Computed values

Calculations on α-tellurium(IV) oxide (+3% biaxial strain in the (001) plane) with SCAN+rVV10 yield a V/N of 15.2 A^3/atom. Measurements on unstrained TeO2 (P41212) find a volume of 14.66 Å³/atom (diffraction).